When Mg4SnSiO8 (space group F-43m) (-0.8% biaxial strain parallel to (001)) is calculated with rigid-ion Morse (force field), the energy relative to the unstrained cell is 0.787 meV/atom and the mean in-plane stress, positive in tension is -1.500 GPa.
As measured, TaVO5 (Pnma) at ambient pressure has a volume of 16.19 Å³/atom (diffraction). When TaVO5 (space group P2/m) (at a pressure of 10 GPa) is calculated with MACE-MPA-0 (machine-learned potential), the volume is 12.1 Å³/atom.
When IrCo (space group R-3m) (-2.4% (0001) biaxial strain, out-of-plane dimension fixed) is calculated with WC, the density of states within about 0.4 eV of the Fermi level is 1.243 states/eV per atom and the largest spin moment on one atom is 1.292 μB.
We ran GGA-PBEsol on YbH2 (space group Pnma) (ε = +2% along [100], all other strain components zero) (remark: without LO-TO splitting) and found that its highest zone-center phonon is 1218 cm-1.
When a 2D sheet of PtTe2 is calculated with LDA, the mean in-plane Young's modulus of the sheet is 64.19 N/m.
When a 2D sheet of Al2TeSe is calculated with GGA-PBEsol (remark: doubtful), the electron affinity is 3.74 eV.
We ran GGA-PBE on BaNCTeCl (space group P21/m) and found that its lattice constant a is 6.048 Å, its lattice constant b is 4.657 Å, its lattice constant c is 10.26 Å, its density is 3.808 g/cm³, its mean distance to the nearest neighbour is 2.084 Å and its β of the conventional cell is 99.79 °.
We ran GGA-PBE on eta-Hf3N2 (space group R-3m) (+2% uniaxial strain along [0001]) and found that its volume is 14.1 Å³/atom.
When wurtzite SiGe is calculated with r2SCAN+rVV10, the formation energy is 0.03 eV/atom.
Measurements on InP (F-43m) find a volume of 25.41 Å³/atom (diffraction). When rocksalt InP (space group Fm-3m) is calculated with r²SCAN, the volume is 20.7 Å³/atom.
We ran r²SCAN on Sn3SiGe4 (space group Cm) (+0.5% biaxial strain in the (001) plane) and found that its volume is 27.0 Å³/atom.
When WMoTe4 (space group P21/m) (-2.4% uniaxial deformation along [010]) is calculated with PBE+D3(BJ), the volume is 24.4 Å³/atom.